First-principles data

Task: estimate the DFT (LDA) result for SbSeI in P3m1.
Answer: atomic volume 30 Å3/atom
In the lab, SbSeI (Pnma) shows a volume of 31.15 Å³/atom (diffraction).

Q: What does DFT-r2SCAN give for Co2FeAl intermetallic in Fm-3m (+1.5% [111] uniaxial strain)?
A: The atomic volume is 11 Å3/atom.